Calculations on rhombohedral Hf8C5 (space group R-3m, No. 166) with SevenNet-l3i5 (machine-learned potential) yield an elastic stiffness coefficient c44 of 79.84 GPa.

Calculations on hexagonal Ta6AlSiC4 (space group P-6m2, No. 187) with MACE-MPA-0 (machine-learned potential) yield an elastic stiffness coefficient c44 of 170.7 GPa.

Calculations on trigonal CdHg3Zn2S6 (space group P3m1, No. 156) with SevenNet-l3i5 (machine-learned potential) yield an elastic stiffness coefficient c44 of 14.39 GPa, a ν (Hill average) of 0.365, a polycrystalline longitudinal elastic wave velocity v_l of 3.614 km s⁻¹, a transverse elastic wave velocity in the polycrystal of 1.666 km s⁻¹ and a Debye temperature from elastic constants of 192.2 K.

With MACE-MPA-0 (machine-learned potential), we obtain for tetragonal LaRh2InPb (space group I4mm, No. 107) an elastic stiffness coefficient c44 of 11.44 GPa, a ν (Hill average) of 0.425, a polycrystalline longitudinal elastic wave velocity v_l of 3.205 km s⁻¹, a transverse elastic wave velocity in the polycrystal of 1.159 km s⁻¹ and a Debye temperature from elastic constants of 136.6 K.

With PET-MAD-S 1.6 (machine-learned potential), we obtain for Pt4Bi7Sb (space group R3) an elastic stiffness coefficient c44 of 37.29 GPa.

With GGA-PBE, we obtain for cubic CdAl2Te4 (space group Fd-3m, No. 227) an elastic stiffness coefficient c44 of 30.19 GPa, a ν (Hill average) of 0.325, a polycrystalline longitudinal elastic wave velocity v_l of 3.652 km s⁻¹, a transverse elastic wave velocity in the polycrystal of 1.859 km s⁻¹ and a Debye temperature from elastic constants of 199.4 K.

Calculations on alpha-Mg3Bi2 (space group P-3m1, No. 164) with GGA-PBEsol (remark: doubtful) yield an elastic stiffness coefficient c44 of 14.94 GPa, a ν (Hill average) of 0.320, a polycrystalline longitudinal elastic wave velocity v_l of 3.198 km s⁻¹, a transverse elastic wave velocity in the polycrystal of 1.646 km s⁻¹ and a Debye temperature from elastic constants of 181.8 K. Experimentally, it has a longitudinal speed of sound of 3.12 km/s (polycrystal, resonant ultrasound spectroscopy), a transverse speed of sound of 1.52 km/s and a Debye temperature of 175 K (single crystal, calorimetric, T^3 term of low-temperature heat capacity).

Calculations on Pt (space group Fm-3m) with GGA-PBE yield an elastic stiffness coefficient c44 of 63.62 GPa. When Pt (Fm-3m) is measured, the C44 is 76.5 GPa (fcc).

Calculations on rhombohedral Sc4Te3 (space group R-3m, No. 166) with PET-OMat-S (machine-learned potential) yield an elastic stiffness coefficient c44 of 40.46 GPa, a ν (Hill average) of 0.304, a polycrystalline longitudinal elastic wave velocity v_l of 4.279 km s⁻¹, a transverse elastic wave velocity in the polycrystal of 2.272 km s⁻¹ and a Debye temperature from elastic constants of 254.8 K.

Calculations on Al4HfZrC5 (space group R3m) with PET-OMAD-S (machine-learned potential) yield an elastic stiffness coefficient c44 of 124.9 GPa.

Calculations on Li2TaAsO6 (space group R3) with PET-OMat-S (machine-learned potential) yield an elastic stiffness coefficient c44 of 143.4 GPa, a ν (Hill average) of 0.191, a polycrystalline longitudinal elastic wave velocity v_l of 7.084 km s⁻¹, a transverse elastic wave velocity in the polycrystal of 4.377 km s⁻¹ and a Debye temperature from elastic constants of 670.6 K.

With Stillinger-Weber (force field), we obtain for Hg2SSe (space group P3m1) an elastic stiffness coefficient c44 of 19.15 GPa.

Calculations on trigonal CoPd2Si6 (space group P-3m1, No. 164) with SevenNet-l3i5 (machine-learned potential) (remark: doubtful: it relaxed to a cell whose proportions differ from the given one's by over 8%) yield an elastic stiffness coefficient c44 of 18.33 GPa, a ν (Hill average) of 0.436, a polycrystalline longitudinal elastic wave velocity v_l of 5.288 km s⁻¹, a transverse elastic wave velocity in the polycrystal of 1.781 km s⁻¹ and a Debye temperature from elastic constants of 245.2 K.

Calculations on hexagonal InS (space group P-6m2, No. 187) (on the lattice of InSe) with PET-OMat-S+D3(BJ) (machine-learned potential) yield an elastic stiffness coefficient c44 of 6.01 GPa.

Calculations on trigonal B3Al3N5P (space group P3m1, No. 156) with PET-OMat-S (machine-learned potential) yield an elastic stiffness coefficient c44 of 78.44 GPa.

Calculations on hexagonal NbC (space group P63/mmc, No. 194) with PET-OMAD-S (machine-learned potential) yield an elastic stiffness coefficient c44 of 138.4 GPa, a ν (Hill average) of 0.265, a polycrystalline longitudinal elastic wave velocity v_l of 7.960 km s⁻¹, a transverse elastic wave velocity in the polycrystal of 4.500 km s⁻¹ and a Debye temperature from elastic constants of 661.8 K. When NbC (Fm-3m) is measured, the Debye temperature is 761 K (calorimetric, per gram-atom basis, average or preferred value, low-temperature heat capacity). When NbC (fcc, Fm-3m) is measured, the Poisson's ratio is 0.21.

Calculations on cubic TiC (space group Fm-3m, No. 225) (on the lattice of HfC) with GGA-PBE yield an elastic stiffness coefficient c44 of 138.3 GPa, a ν (Hill average) of 0.149, a polycrystalline longitudinal elastic wave velocity v_l of 7.574 km s⁻¹, a transverse elastic wave velocity in the polycrystal of 4.866 km s⁻¹ and a Debye temperature from elastic constants of 688.7 K. When unstrained TiC (cubic, Fm-3m) is measured, the Poisson's ratio is 0.199 (293 K, polycrystal average from single-crystal data).

With PET-OMat-S+D3(BJ) (machine-learned potential), we obtain for rhombohedral BiSbSe3 (space group R3m, No. 160) an elastic stiffness coefficient c44 of 22.00 GPa.

With MACE-MPA-0 (machine-learned potential), we obtain for tetragonal YIn2GaN4 (space group I4/mmm, No. 139) an elastic stiffness coefficient c44 of 105.6 GPa.

Calculations on trigonal Ti2WCN2 (space group P3m1, No. 156) with PET-OMAD-S (machine-learned potential) yield an elastic stiffness coefficient c44 of 177.8 GPa, a ν (Hill average) of 0.277, a polycrystalline longitudinal elastic wave velocity v_l of 7.134 km s⁻¹, a transverse elastic wave velocity in the polycrystal of 3.965 km s⁻¹ and a Debye temperature from elastic constants of 616.9 K.

Calculations on tetragonal CeB5C (space group P4mm, No. 99) with MACE-MPA-0 (machine-learned potential) yield an elastic stiffness coefficient c44 of 80.63 GPa.

Calculations on trigonal HgCd2Te3 (space group P3m1, No. 156) with PET-OMat-S (machine-learned potential) yield an elastic stiffness coefficient c44 of 11.33 GPa, a ν (Hill average) of 0.327, a polycrystalline longitudinal elastic wave velocity v_l of 2.888 km s⁻¹, a transverse elastic wave velocity in the polycrystal of 1.463 km s⁻¹ and a Debye temperature from elastic constants of 147.1 K.

With MACE-MPA-0 (machine-learned potential), we obtain for rhombohedral ScBi2GaO6 (space group R-3, No. 148) an elastic stiffness coefficient c44 of 40.77 GPa, a ν (Hill average) of 0.255, a polycrystalline longitudinal elastic wave velocity v_l of 4.679 km s⁻¹, a transverse elastic wave velocity in the polycrystal of 2.685 km s⁻¹ and a Debye temperature from elastic constants of 373.9 K.

With MACE-MPA-0 (machine-learned potential), we obtain for trigonal Cu2ScGaO4 (space group P-3m1, No. 164) an elastic stiffness coefficient c44 of 25.56 GPa, a ν (Hill average) of 0.344, a polycrystalline longitudinal elastic wave velocity v_l of 6.119 km s⁻¹, a transverse elastic wave velocity in the polycrystal of 2.984 km s⁻¹ and a Debye temperature from elastic constants of 431.0 K.

Calculations on In2CS (space group P3m1) with PET-OMAD-S (machine-learned potential) yield an elastic stiffness coefficient c44 of 20.95 GPa, a ν (Hill average) of 0.298, a polycrystalline longitudinal elastic wave velocity v_l of 4.518 km s⁻¹, a transverse elastic wave velocity in the polycrystal of 2.422 km s⁻¹ and a Debye temperature from elastic constants of 293.6 K.

Calculations on rhombohedral GaB4P4As (space group R3m, No. 160) with SevenNet-0 (machine-learned potential) yield an elastic stiffness coefficient c44 of 44.40 GPa, a ν (Hill average) of 0.326, a Vickers hardness (empirical model) of 7.381 GPa, a polycrystalline longitudinal elastic wave velocity v_l of 7.063 km s⁻¹, a transverse elastic wave velocity in the polycrystal of 3.588 km s⁻¹ and a Debye temperature from elastic constants of 501.1 K.

With MEAM (force field), we obtain for rhombohedral Mn2Fe5 (space group R-3m, No. 166) an elastic stiffness coefficient c44 of 33.28 GPa, a ν (Hill average) of 0.382, a polycrystalline longitudinal elastic wave velocity v_l of 5.284 km s⁻¹, a transverse elastic wave velocity in the polycrystal of 2.308 km s⁻¹ and a Debye temperature from elastic constants of 339.2 K.

Calculations on tetragonal NbZrGe2O8 (space group I-4m2, No. 119) with MACE-MPA-0 (machine-learned potential) yield an elastic stiffness coefficient c44 of 67.71 GPa, a ν (Hill average) of 0.322, a polycrystalline longitudinal elastic wave velocity v_l of 7.336 km s⁻¹, a transverse elastic wave velocity in the polycrystal of 3.761 km s⁻¹ and a Debye temperature from elastic constants of 550.0 K.

Calculations on trigonal ScGaAl2N4 (space group P3m1, No. 156) with SevenNet-0 (machine-learned potential) yield an elastic stiffness coefficient c44 of 64.66 GPa.

With Stillinger-Weber (force field), we obtain for ZnSe (space group P63mc) (on the lattice of ZnS) an elastic stiffness coefficient c44 of 66.14 GPa.

With GGA-PBEsol, we obtain for rhombohedral Ga2PAs (space group R3m, No. 160) (on the lattice of In2PAs) (remark: doubtful) an elastic stiffness coefficient c44 of 30.48 GPa, a ν (Hill average) of -0.012, a polycrystalline longitudinal elastic wave velocity v_l of 4.068 km s⁻¹, a transverse elastic wave velocity in the polycrystal of 2.893 km s⁻¹ and a Debye temperature from elastic constants of 311.9 K.

With PET-OMat-S (machine-learned potential), we obtain for trigonal In2AuSb3 (space group P-3m1, No. 164) an elastic stiffness coefficient c44 of 22.50 GPa, a ν (Hill average) of 0.391, a polycrystalline longitudinal elastic wave velocity v_l of 2.739 km s⁻¹, a transverse elastic wave velocity in the polycrystal of 1.159 km s⁻¹ and a Debye temperature from elastic constants of 129.4 K.